Computed values

Task: estimate the HSE12s result for MoNi$_{7}$ (P-6m2) (+1% biaxial strain parallel to (0001)).
Answer: calculated electronic band gap 0.00 eV

In experiments on Mn3Ge (P63/mmc), the ordered moment is 2.5 μB (for Mn, roughly, at 100 K, by neutron diffraction, on a powder).
Q: What does PBEsol+SOC give for cubic Heusler Mn3Ge (Fm-3m) (remark: doubtful)?
A: The average DOS within approximately ±0.2 eV of the Fermi level is 0.731 states/eV per atom, the highest spin magnetic moment among all atomic sites is 2.569 μB and the largest magnitude of the atomic orbital moment μ$_{L}$ is 0.020 μB.

Task: estimate the rMS-RPBEl result for Sc$_{4}$S$_{3}$ (Cmmm) (-4.5% biaxial strain parallel to (001)).
Answer: average DOS within approximately ±0.2 eV of the Fermi level 0.445 states/eV per atom

When Zr5Al3 (I4/mcm) is measured, a = 11.049, c = 5.396 Å. When Zr5Al3 (phase not stated) is measured, the density is 5.392 g/cm³ (X-ray density).
Task: estimate the r2SCAN result for Zr$_{5}$Al$_{3}$ (I4/mcm).
Answer: lattice parameter a 11.06 angstrom, unit-cell parameter c 5.389 angstrom, theoretical density 5.410 g cm⁻³ and average nearest-neighbor distance ⟨d$_{NN}$⟩ 2.845 angstrom

Q: What does PBEsol+SOC give for LaCrC$_{2}$ (Amm2) (at 8 GPa)?
A: The net spin moment is 0.28 μB per atom.

Q: What does MS2 give for Y$_{6}$AsP$_{4}$Bi (C2/m)?
A: The average DOS within approximately ±0.4 eV of the Fermi level is 0.126 states/eV per atom.

Q: What does rVV10 give for Li$_{2}$ReBr$_{6}$ (P-31m) (remark: not the ground state; doubtful)?
A: The electron band mass is 2.18 m_e.

Task: estimate the r²SCAN+D3(BJ) result for NbV$_{3}$Se$_{6}$Te$_{2}$ (P3m1) (in the NbZr$_{3}$Se$_{6}$Te$_{2}$ lattice).
Answer: average nearest-neighbor distance ⟨d$_{NN}$⟩ 2.632 angstrom and mean bond length between the V site and its 6 nearest neighbours 2.643 angstrom

Q: What does B3LYP give for TiPtS2Se2 (P-3m1)?
A: The calculated minimum direct energy gap is 0.777 eV.

Task: estimate the PBEsol result for Mo$_{2}$VCr$_{2}$N$_{5}$ (R3m) (remark: doubtful).
Answer: spin polarization near E$_{F}$ 0.76 % and highest spin magnetic moment among all atomic sites 2.468 μB

Q: What does PET-OMat-S (machine-learned potential) give for Ga$_{2}$AlP$_{3}$ (Cm) (Cm ordering, 39% unlike pairs)?
A: The configurational energy relative to the ordered Cm structure containing 44% unlike pairs is -0.189 meV per atom.

Task: estimate the SevenNet-l3i5+D3(BJ) (machine-learned potential) result for ordered Cd$_{0.25}$Hg$_{0.75}$S (R3m).
Answer: volume 25.9 A^3/atom

Q: What does PET-OMat-S (machine-learned potential) give for Co$_{3}$P$_{2}$O$_{8}$ (Cmce)?
A: The wavenumber of the lowest-lying optical phonon at the Brillouin zone centre (negative if imaginary) is 123.0 cm-1.

Task: estimate the HSE06 result for Hg$_{2}$ZnSb$_{2}$ (P3m1) (-0.5% biaxial strain parallel to (0001)).
Answer: calculated electronic band gap 0.00 eV

Q: What does SevenNet-l3i5 (machine-learned potential) give for Au$_{2}$AgCu$_{2}$In (P-6m2)?
A: The volume is 16.5 A^3/atom.

Q: What does LDA give for IrNi$_{3}$Ag$_{6}$Al$_{2}$ (P3m1)?
A: The average DOS within approximately ±0.4 eV of the Fermi level is 0.636 states/eV per atom.

Task: estimate the MACE-MPA-0 (machine-learned potential) result for TaMoCo$_{5}$Rh (P4/mmm).
Answer: volume 12.4 A^3/atom

Q: What does LDA give for CrNiSi (Pnma) (FM configuration)?
A: The highest spin magnetic moment among all atomic sites is 1.329 μB.

Task: estimate the LAK result for Hf$_{2}$TeSe$_{6}$ (P-31m).
Answer: electron band mass 0.78 m_e

Q: What does r2SCAN give for CMn2 (P-3m1)?
A: The net spin moment is 1.70 μB per atom.

Q: What does r2SCAN give for Pb$_{2}$AlBiO$_{6}$ (I4/m)?
A: The calculated minimum direct energy gap is 1.248 eV.

Q: What does LDA give for ZnYGaSe$_{2}$Te$_{2}$ (C2)?
A: The electron band mass is 0.55 m_e.

Experiment gives unstrained ZnSe (F-43m) a volume of 22.76 Å³/atom (diffraction).
Q: What does PET-OMat-S (machine-learned potential) give for ZnSe (R3m) (+1.5% biaxial strain parallel to (0001))?
A: The volume is 24.2 A^3/atom.

Task: estimate the PBEsol+DMFT result for W$_{4}$CoAl$_{3}$ (Cm).
Answer: highest long-lived on-site d-electron moment in the paramagnetic (PM) phase 0.681 μB, max. d-shell μ$_{inst}$ 1.552 μB and m*/m$_{band}$ 1.411